With PET-OMat-S (machine-learned potential), we obtain for monoclinic La2C2N4IBr in Pm a volume per atom of 18.0 A^3/atom.
Calculations on orthorhombic Ta3W4Ti in Pmm2 with EAM (force field) (remark: without LO-TO splitting) yield a top zone-centre optical mode of 372 cm⁻¹.
With SCAN+rVV10, we obtain for cubic Nb2Ru6B in Fm-3m a ΔHf of -0.35 eV per atom.
With HISS, we obtain for In2AlN2Sb in P3m1 a calculated energy band gap of 0.00 eV.
Calculations on monoclinic InGaAl2N3P in Pm with GGA-PBEsol yield a frequency of the lowest Γ-point optical mode (negative values denote imaginary frequencies) of 36.10 cm⁻¹.
With GGA-PBEsol, we obtain for YBiO4 in I41/amd (remark: doubtful: the cell is unstable against strain in DFT) a C11 of 187.0 GPa, a C12 of 50.08 GPa, a C13 of 88.00 GPa, a C33 of 276.0 GPa and a C44 of 44.93 GPa.
With evGW@r2SCAN, we obtain for tetragonal Ag2InGaTe4 in I-4 a calculated energy band gap of 1.14 eV. In the lab, AgGa0.5In0.5Te2 (alloy, I-42d) shows a band gap of 1.14 eV (film, optical absorption).
Calculations on Ni2AgAl3 in P4/mmm with vdW-DF2 yield a c-axis resistivity scaling figure of merit (ρ0λ) of 9.253 10⁻¹⁶ Ω m².
With GGA-PBEsol, we obtain for triclinic ZnCdSn2P3Sb in P1 a calculated minimum direct band gap of 0.194 eV.
With r²SCAN, we obtain for BaSrTe2 in R3m a static dielectric constant κ of 10.7.
With GFN1-xTB (tight binding), we obtain for rhombohedral Sn2Ge5C in R3m (remark: without LO-TO splitting) a top zone-centre optical mode of 595 cm⁻¹.
Calculations on γ-H4NI with PET-MAD-S 1.6+D3(BJ) (machine-learned potential) (remark: without LO-TO splitting) yield a top zone-centre optical mode of 3228 cm⁻¹.
With r²SCAN, we obtain for monoclinic SrPdO3 in C2/m (at the lattice parameters of BaPdO3) a mean nearest-neighbour distance of 2.157 Å and an average Sr-site bond length (9 nearest neighbors) of 2.861 Å.
With GGA-PBEsol, we obtain for tetragonal EuY2O4I in P4/mmm (at the lattice parameters of EuSb2O4I) a mean nearest-neighbour distance of 2.342 Å and an average Y-site bond length (4 nearest neighbors) of 2.130 Å.
With r²SCAN, we obtain for orthorhombic La2Co4Bi3As in Amm2 a ΔHf of -0.31 eV per atom.
Calculations on orthorhombic MoPt in Pmma (biaxial ε∥ = -1.6%, (010) plane) with LDA yield a density of states within about 0.2 eV of the Fermi energy of 0.776 states/eV per atom and a mean Fermi speed of 3.506 10⁵ m/s.
With MACE-MPA-0 (machine-learned potential), we obtain for orthorhombic Ti4RhCu in Cmmm (remark: without LO-TO splitting) a top zone-centre optical mode of 320 cm⁻¹.
With GGA-PBEsol, we obtain for trigonal InGa5P3Sb3 in P3m1 (remark: without LO-TO splitting) a top zone-centre optical mode of 347 cm⁻¹.
Calculations on tetragonal Ga4PAsSb2 in I-4 with r²SCAN yield a directional harmonic mean hole mass ⟨1/mh*⟩⁻¹ of 0.131 m_0.
Calculations on Sr4HfGe3O12 in P-1 with r²SCAN (remark: doubtful) yield a directional harmonic mean hole mass ⟨1/mh*⟩⁻¹ of 1.214 m_0.
With GGA-PBEsol, we obtain for tetragonal Ta7Pt in I4/mmm a frequency of the lowest Γ-point optical mode (negative values denote imaginary frequencies) of 104.9 cm⁻¹.
Calculations on orthorhombic CoPS (cobalt phosphosulfide) in Pmn21 (under uniaxial strain of +2% in the [100] direction) with GGA-PBEsol yield a volume per atom of 13.2 A^3/atom.
With PET-OMAD-S (machine-learned potential), we obtain for tetragonal In2Te5 (diindium pentatelluride) in I4/m (remark: without LO-TO splitting) a top zone-centre optical mode of 188 cm⁻¹.
With GGA-PBEsol, we obtain for GaAl2BN4 in Pm a transverse wave speed cT in a polycrystalline solid of 5.492 km s⁻¹ and a ΘD (elastic) of 860.0 K.
Calculations on orthorhombic LuMn2Ge2 in Fmmm with AM05 yield a density of states within about 0.4 eV of the Fermi energy of 0.583 states/eV per atom, a near-EF spin polarization of -10.46 % and a largest local spin magnetic moment μ_spin of 1.978 μ_B. In the lab, LuMn2Ge2 (I4/mmm) shows an ordered moment of 2.32 μB (polycrystal, for Mn, 2 K, neutron powder diffraction).
Calculations on orthorhombic KCuSe in Cmcm with r2SCAN+D3(BJ)-ATM yield a volume per atom of 32.6 A^3/atom. Experimentally, KCuSe (P63/mmc) has a volume of 24.06 Å³/atom (diffraction).
Calculations on hexagonal SrAuAs in P63/mmc with r²SCAN yield a lattice parameter a of 4.488 Å, a lattice constant c of 8.524 Å, a theoretical density of 8.030 g/cm^3 and a mean nearest-neighbour distance of 2.846 Å.
Calculations on In2PSb in Pmn21 with PET-OMAD-S (machine-learned potential) yield a modulus of rigidity (Hill average) of 21.85 GPa, a modulus of elasticity (Hill average) of 57.20 GPa, a Hill-averaged Poisson ratio of 0.309, a Vickers hardness predicted by an empirical model of 3.299 GPa, a polycrystalline longitudinal elastic wave velocity vl of 3.839 km s⁻¹ and a transverse wave speed cT in a polycrystalline solid of 2.019 km s⁻¹.
With GGA-PBEsol, we obtain for rhombohedral MgZn3Se3Te in R3m a directional harmonic mean hole mass ⟨1/mh*⟩⁻¹ of 0.255 m_0.
Calculations on rhombohedral NaLu2NbO6 in R3 with HSE03+SOC yield a volume per atom of 13.3 A^3/atom.
Calculations on cubic cadmium sulfide in F-43m with AFQMC yield a volume per atom of 24.9 A^3/atom. In experiments on CdS (F-43m), the volume is 24.81 Å³/atom (diffraction).
With HSE, we obtain for rhombohedral Rh2CoAl4 in R-3m a volume per atom of 14.0 A^3/atom.